We ran vdW-DF-C09 on the (110) surface of Sc3PdAg2 [P4/mmm] (9.4 Å film) and found that its electronic density of states near the Fermi level (within about 0.2 eV) is 0.947 states/eV per atom.

When SrNiGe2 [Cmmm] is calculated with HSEsol, the electronic density of states near the Fermi level (within about 0.2 eV) is 0.366 states/eV per atom.

When a sheet of Hf2SiAsTe2 [P-4m2] (1 layer) is calculated with MVS, the electronic density of states near the Fermi level (within about 0.2 eV) is 0.197 states/eV per atom.

When the monoclinic Nb2Te3(100) surface [C2/m, monoclinic] (18.6 Å thick) is calculated with DFT-PBEsol, the electronic density of states near the Fermi level (within about 0.2 eV) is 0.573 states/eV per atom.

When the tetragonal Bi4Ni(100) surface [P4/nbm, tetragonal] (13.0 Å thick) is calculated with SG4 (remark: doubtful), the electronic density of states near the Fermi level (within about 0.2 eV) is 0.555 states/eV per atom.

When a (11-20) film of Hf4InC2Sb (about 8 Å thick (on the ordered crystal's own axes), with As for the outermost Sb) is calculated with DFT (r2SCAN), the electronic density of states near the Fermi level (within about 0.2 eV) is 0.464 states/eV per atom.

When the (101) surface of Hf5Ru4In [P4/mmm] (9.4 Å film) is calculated with WC, the electronic density of states near the Fermi level (within about 0.2 eV) is 0.746 states/eV per atom.

When the tetragonal In2MgSr3(110) surface [P4/mmm, tetragonal] (5.7 Å thick) is calculated with vdW-DF-cx, the electronic density of states near the Fermi level (within about 0.2 eV) is 0.882 states/eV per atom.

We ran r2SCAN+SOC on the (100) surface of MgAuCu2 [I4/mmm] (7.7 Å film) (remark: doubtful) and found that its electronic density of states near the Fermi level (within about 0.2 eV) is 0.309 states/eV per atom.

When tetragonal InY3Mg2 [P4/mmm, tetragonal] is calculated with r2SCAN+D3(BJ)-ATM, the electronic density of states near the Fermi level (within about 0.2 eV) is 0.880 states/eV per atom.

When the (100) surface of Ta7Mo [I4/mmm] (6.9 Å film) is calculated with DFT-PBEsol (remark: doubtful), the electronic density of states near the Fermi level (within about 0.2 eV) is 1.210 states/eV per atom.

We ran v2-sregTM on orthorhombic ordered HfTa0.5Nb0.5Ge [Immm, orthorhombic] and found that its electronic density of states near the Fermi level (within about 0.2 eV) is 0.456 states/eV per atom.

We ran DFT (LDA) on orthorhombic Si2CGe [Fmm2, orthorhombic] and found that its electronic density of states near the Fermi level (within about 0.2 eV) is 0.065 states/eV per atom.

We ran TASK on tetragonal Sn4Ir [P4/nbm, tetragonal] and found that its electronic density of states near the Fermi level (within about 0.2 eV) is 0.278 states/eV per atom.

We ran rMS-RPBEl on the (110) surface of Au4Ag [C2/m] (3.4 Å film) (remark: doubtful) and found that its electronic density of states near the Fermi level (within about 0.2 eV) is 0.386 states/eV per atom.

We ran DFT-PBEsol on orthorhombic NiEr2BaO5 [Immm, orthorhombic] and found that its electronic density of states near the Fermi level (within about 0.2 eV) is 0.944 states/eV per atom, its spin polarisation in the vicinity of the Fermi level is -91.65 % and its maximum spin magnetic moment on a single atom is 2.756 μB. Experiment gives it an ordered moment of 7.9 μB (for Er, 4 K, neutron powder diffraction).

When the orthorhombic Al2ZnNiIr2Zr3(010) surface [Amm2, orthorhombic] (6.1 Å thick) is calculated with DFT (r2SCAN), the electronic density of states near the Fermi level (within about 0.2 eV) is 0.692 states/eV per atom.

We ran r2SCAN+SOC on orthorhombic Ga2CaSr2Ge2 [Immm, orthorhombic] and found that its electronic density of states near the Fermi level (within about 0.2 eV) is 0.257 states/eV per atom.

When the orthorhombic WZrSi(100) surface [Pnma, orthorhombic] (10.4 Å thick) is calculated with MGGAC, the electronic density of states near the Fermi level (within about 0.2 eV) is 0.606 states/eV per atom.

We ran DFT (r2SCAN) on the trigonal AuNiBa6(11-20) surface [P-31c, trigonal] (7.7 Å thick) and found that its electronic density of states near the Fermi level (within about 0.2 eV) is 0.969 states/eV per atom.

When the hexagonal InRhY(10-10) surface [P-62m, hexagonal] (6.4 Å thick) is calculated with DFT-PBEsol (remark: doubtful), the electronic density of states near the Fermi level (within about 0.2 eV) is 0.651 states/eV per atom.

We ran hybrid DFT (HSE06) on PdNb2S2Se4 [C2/m] and found that its electronic density of states near the Fermi level (within about 0.2 eV) is 0.130 states/eV per atom.

When the trigonal Pd7Rh2(10-10) surface [P-31m, trigonal] (4.1 Å thick) is calculated with DFT (r2SCAN), the electronic density of states near the Fermi level (within about 0.2 eV) is 2.124 states/eV per atom.

When the (10-10) surface of Mg3PdAl3Ge2 [P-62m] (5.8 Å film) is calculated with DFT-PBEsol, the electronic density of states near the Fermi level (within about 0.2 eV) is 0.409 states/eV per atom.

When orthorhombic PdMgF4 [Cmmm, orthorhombic] is calculated with DFT (r2SCAN), the electronic density of states near the Fermi level (within about 0.2 eV) is 0.856 states/eV per atom.

When rhombohedral Rh4Ir [R-3m, rhombohedral] is calculated with N12, the electronic density of states near the Fermi level (within about 0.2 eV) is 1.310 states/eV per atom.

When the (100) surface of CaAg3In [I4mm] (8.2 Å film) is calculated with N12 (remark: doubtful), the electronic density of states near the Fermi level (within about 0.2 eV) is 0.515 states/eV per atom.

We ran DFT (r2SCAN) on the triclinic Ni2SeTe2(001) surface [P-1, triclinic] (9.9 Å thick) and found that its electronic density of states near the Fermi level (within about 0.2 eV) is 0.613 states/eV per atom.

When the ReB2-type ruthenium diboride(10-10) surface (7.5 Å thick) is calculated with WC (remark: doubtful), the electronic density of states near the Fermi level (within about 0.2 eV) is 0.305 states/eV per atom.

We ran BEEF-vdW on the (11-20) surface of TiCo2P2 [P-3m1] (3.6 Å film) and found that its electronic density of states near the Fermi level (within about 0.2 eV) is 1.111 states/eV per atom and its spin polarisation in the vicinity of the Fermi level is -44.84 %.

We ran hybrid DFT (HSE06) on the tetragonal Ni5ZrSc4(110) surface [P4/mmm, tetragonal] (6.6 Å thick) and found that its electronic density of states near the Fermi level (within about 0.2 eV) is 0.500 states/eV per atom.

We ran rVV10 on an atomically thin sheet of monoclinic SnW2TaS8 [Cm, monoclinic] (1L) and found that its electronic density of states near the Fermi level (within about 0.2 eV) is 0.396 states/eV per atom.